Formula; Symmetry; Case; Method; Remark; Result; expt.
fluorapatite (Ca5(PO4)3F); -; -; r2SCANh; -; bulk modulus 96 GPa; bulk modulus = 94 GPa (fluorapatite, mineral, ultrasonic)
Pd; -; -; RPBE; -; net magnetic moment 0.30 μB per atom; -
perovskite RbMnF3; -; on the r2SCAN+U structure; r2SCAN+U with independent particles and r2SCAN+U's gap, at long wavelengths; -; "refractive index 1.54; birefringence 0.000"; refractive index = 1.483
RbClO3; R3m; -; r2SCAN0; the highest polar mode's; TO phonon at Γ 1021 cm⁻¹; -
chalcopyrite CuGaS2; I-42d, tetragonal; on the r2SCAN structure; DD-r2SCANH with spin-orbit coupling; -; calculated least direct gap 2.23 eV; band gap = 2.4 eV
C15 GdAl2; -; -; revPBE; -; bulk modulus 72 GPa; bulk modulus = 75.3 GPa
MnSn2; I4/mcm, tetragonal; -; HSEsol; -; net magnetic moment 1.25 μB per atom; -
Magnéli phase Ti4O7; -; -; revPBE; -; spin moment of Ti 0.35 μB; -